First-principles data

Compound & Symmetry & Case & Theory & Atomic volume [Å^3/atom] & experiment \\
\hline
Cu2WO4 & P-1 & - & r²SCAN & 13 & Cu2WO4 (P1): volume 12.58 Å³/atom (diffraction) \\
CsKHgGe & Ama2 & - & r2SCAN+rVV10 & 37 & - \\
scheelite-type NaSmW$_{2}$O$_{8}$ & I$\bar{4}$ & - & r2SCAN+rVV10 & 13 & - \\
BePO$_{2}$N & P2$_{1}$ & - & r²SCAN & 10 & - \\
Si (silicon) & - & - & HSE06 & 20 & volume 20.02 Å³/atom (diffraction) \\
Cs$_{4}$B$_{6}$Sb$_{11}$ & R3 & - & HSE06 & 36 & - \\
Bi3Te4 & R-3m & - & vdW-DF-cx & 34 & - \\
gadolinium tungsten oxide (Gd$_{2}$W$_{4}$O$_{15}$) & P2$_{1}$/c & - & r²SCAN & 16 & - \\
mercury cadmium sulfide (HgCd$_{2}$S$_{3}$) & I$\bar{4}$m2 & - & r2SCAN+rVV10 & 25 & - \\
titanium cadmium carbide (Ti$_{7}$Cd$_{3}$C$_{4}$) & R$\bar{3}$m & - & r²SCAN & 14 & - \\
calcium magnesium aluminum carbide (Ca$_{4}$MgAl$_{10}$C$_{10}$) & R3m & - & r²SCAN & 13 & - \\
ZnGaON & Pmn21 & no spin & r²SCAN & 12 & - \\
NaAc3GeTe3 & Pm-3m & - & r2SCAN+rVV10 & 36 & - \\
ordered Zn$_{2}$Ga$_{0.5}$Al$_{0.5}$ & P$\bar{6}$m2 & - & r²SCAN & 16 & - \\
TbIn3F6 & R3 & - & r²SCAN & 20 & - \\
scandium tantalum boride (Sc$_{5}$Ta$_{2}$B$_{12}$) & Immm & - & r²SCAN & 10 & - \\
potassium lutetium magnesium sulfide (KLuMg$_{6}$S$_{8}$) & R$\bar{3}$m & - & r²SCAN & 23 & - \\
zirconium rhodium arsenide (ZrRhAs) & F$\bar{4}$3m & - & PBEsol & 18 & - \\
calcium copper zinc antimonide (Ca$_{3}$Cu$_{2}$Zn$_{2}$Sb$_{4}$) & P$\bar{3}$m1 & - & r²SCAN & 24 & - \\
calcium gold oxide (CaAu$_{2}$O$_{4}$) & I4$_{1}$/a & - & B3LYP & 14 & volume 12.86 Å³/atom (diffraction) \\
In$_{4}$Te$_{2}$S & R$\bar{3}$m & - & r2SCAN+rVV10 & 28 & - \\
calcium osmium palladium antimonide (CaOs$_{3}$PdSb$_{12}$) & R$\bar{3}$ & - & r²SCAN & 24 & - \\
PbSb$_{2}$B$_{6}$N$_{6}$Te & P3 & - & rev-vdW-DF2 & 16 & - \\
Ta$_{4}$Pt$_{5}$Ga$_{4}$ intermetallic & P$\bar{4}$3m & - & r²SCAN & 18 & - \\